Calculations on KMgBN2 [I-4m2] with GGA-PBEsol (remark: without LO-TO splitting) yield a top optical phonon of 1668 cm-1.

Calculations on tetragonal intermetallic RuCu [I41/amd] with GGA-PBEsol yield an energy of formation of 0.25 eV/atom.

Calculations on monoclinic sodium actinium lutetium selenide Na2AcLuSe4 [P2/m] with MN15 (remark: doubtful: the cell isn't fully relaxed) yield a theoretical smallest direct gap of 4.120 eV.

With r²SCAN, we obtain for CaScCu2Pb2 [P-3m1] (+1.5% biaxial strain in the (0001) plane) a strain normal to the (0001) plane of -2.659 %.

With HSE12s, we obtain for trigonal intermetallic Pd2Tl3 [P-3m1] a volume of 22.1 Å³/atom.

Calculations on orthorhombic magnesium tin arsenide MgSnAs2 [Pna21] with r²SCAN yield a hole mass (harmonic mean over directions) of 0.253 m_e.

In the lab, BN (P63/mmc) shows a volume of 9.04 Å³/atom (diffraction). Calculations on h-BN [P63/mmc] with r²SCAN+rVV10 yield a volume of 8.8 Å³/atom.

With r²SCAN, we obtain for monoclinic barium silver gold fluoride BaAgAuF6 [C2] (under +4.5% shear between [001] and [010]) a mean distance to the nearest neighbour of 2.092 Å, a shortest distance from Ag to its first shell of neighbours of 2.146 Å and a longest distance from Ag to its first shell of neighbours of 2.405 Å.

Calculations on orthorhombic calcium cadmium zinc sulfide CaCdZn2S4 [Amm2] (+1.5% strain along the [100] axis, no transverse cell relaxation) with r²SCAN yield a lowest optical phonon at the zone centre (negative if imaginary) of 51.00 cm⁻¹, a mean electronic relative permittivity of 5.013 and a long-wavelength refractive index (mean over directions) of 2.239.

With rev-vdW-DF2, we obtain for ScInZnSe3 [Cmcm] (+2% biaxial strain in the (010) plane) an energy relative to the unstrained cell of 4.688 meV/atom and a mean in-plane stress, positive in tension of 1.580 GPa.

Calculations on tetragonal intermetallic CaLaRu2Sn2 [P4mm] with LDA yield a lowest optical phonon at the zone centre (negative if imaginary) of 79.87 cm⁻¹.

With GGA-PBEsol, we obtain for cubic lithium barium iridium hydride LiBaIrH6 [F-43m] (remark: doubtful) a hole mass (harmonic mean over directions) of 5.370 m_e.

With r²SCAN, we obtain for TiGeO4 [I41/a] a mean electronic relative permittivity of 5.911, a long-wavelength refractive index (mean over directions) of 2.431 and a birefringence (extraordinary less ordinary index) of -0.114.

With LDA, we obtain for tetragonal ordered Mo0.5W0.5Ni4 [P4/m] (remark: doubtful: it includes the strain energy of another functional's geometry) an energy of mixing from MoNi4 and WNi4 in the I4/m structure of 0.008 meV/atom.

With PET-MAD-S 1.6 (machine-learned potential), we obtain for hexagonal rubidium zinc antimonide RbZnSb [P63/mmc] a lowest optical phonon at the zone centre (negative if imaginary) of 37.87 cm⁻¹, a mean lattice thermal conductivity at 300 K of 3.096 W/(m K), a lattice thermal conductivity across the c axis at 300 K of 4.085 W/(m K), a lattice thermal conductivity along the c axis at 300 K of 1.118 W/(m K) and a mean lattice thermal conductivity at 300 K with a single isotope of each element of 3.169 W/(m K).

With r²SCAN, we obtain for IrPtRh2 [P2/m] a density of states within about 0.4 eV of the Fermi level of 1.341 states/eV per atom, a highest zone-centre vibration of the computed cell of 231.0 cm⁻¹ and an energy of mixing from IrRh and PtRh in the R-3m structure of 30.03 meV/atom.

Calculations on Hf3Zr3Rh4Cu2 [I4/mmm] with OFR2 yield a density of states within about 0.4 eV of the Fermi level of 0.790 states/eV per atom and an energy of mixing from Hf3Rh2Cu and Zr3Rh2Cu in the P4/mmm structure of 1.088 meV/atom.

Calculations on monoclinic zirconium molybdenum selenide ZrMo2Se8 [C2/m] with HSE12 yield a theoretical band gap of 0.00 eV.

Calculations on orthorhombic zirconium tin oxide ZrSnO4 [Cmmm] with optB88-vdW yield a lowest optical phonon at the zone centre (negative if imaginary) of 115.4 cm⁻¹.

With Stillinger-Weber (force field), we obtain for CdHgSTe [Cm] a lowest optical phonon at the zone centre (negative if imaginary) of 49.22 cm⁻¹.

When GaP (F-43m) is measured, the volume is 20.24 Å³/atom (diffraction). Calculations on GaP [P42/mnm] with r²SCAN yield a volume of 21.4 Å³/atom.

Calculations on tetragonal intermetallic RuRhPt2 [P4/mmm] with LDA yield a density of states within about 0.2 eV of the Fermi level of 1.473 states/eV per atom and a mean Fermi velocity of 3.621 10⁵ m/s.

With AM05, we obtain for rhombohedral AlB3N3Sb [R3m] (at the lattice parameters of AlB3N3As) a density of states within about 0.2 eV of the Fermi level of 0.135 states/eV per atom.

With HSE, we obtain for PtNi2Si3 [P4/mmm] (remark: without LO-TO splitting) a top optical phonon of 348 cm-1.